First-principles data

* orthorhombic BiPtCuS3 (P2_12_12_1), (001) surface plane, 12.5 Å thick film: DFT (r2SCAN) calculated band gap 0.8 eV
* monoclinic AsPN2F4 (Cm): r²SCAN+D3(BJ) calculated band gap 4.8 eV
* rhombohedral FeLa (R-3m): HSEsol calculated band gap 0.0 eV
* orthorhombic Bi4Hf4CdMg3 (Amm2): DFT (r2SCAN) calculated band gap 0.0 eV
* orthorhombic La2Mg (Cmcm), (001) surface plane, 14.3 Å thick film: HSE12s calculated band gap 0.0 eV
* triclinic Sn3Te2S2 (P-1): hybrid DFT (HSE06) calculated band gap 0.0 eV
* Mg2Si (P4/nmm), (100) surface, 10.3 Å film: r²SCAN+rVV10 calculated band gap 0.0 eV; vs measured: bulk Mg2Si (antifluorite, Fm-3m): band gap 0.77 eV (0 K)
* hexagonal Al3Pd2RhZr3 (P-62m), (10-10) surface plane, 18.5 Å thick film: BEEF-vdW calculated band gap 0.0 eV
* CuPtSb (Cmce), (001) surface, 9.7 Å film: DFT (PBEsol) calculated band gap 0.0 eV
* orthorhombic CV2 (Pbcn), (110) surface plane, 7.1 Å thick film: HSEsol calculated band gap 0.0 eV; vs measured: bulk VC0.5 (alloy, orthorhombic, Pbcn): band gap 0 eV (a metal, no gap)
* Y2Sc2CSb2 (I4/mmm), (100) surface, 4.4 Å film: hybrid DFT (HSE06) calculated band gap 0.0 eV
* wolframite-type MgMoO4 (P2/c), (001) surface, 9.8 Å film: hybrid DFT (HSE06) calculated band gap 4.7 eV; vs measured: bulk MgMoO4 (C2/m): band gap 4.97 eV (single crystal, optical absorption edge)
* rhombohedral Cu3Sr (R-3m), (11-20) surface plane, 8.3 Å thick film: hybrid DFT (HSE06) calculated band gap 0.0 eV
* tetragonal CuAgSr (I-4m2), (100) surface plane, 8.5 Å thick film: DFT (r2SCAN) calculated band gap 0.0 eV
* trigonal Ta2LiNaS4 (P-3m1): hybrid DFT (HSE06) calculated band gap 1.1 eV
* trigonal MoW2SiC4 (P3m1): mTASK calculated band gap 0.0 eV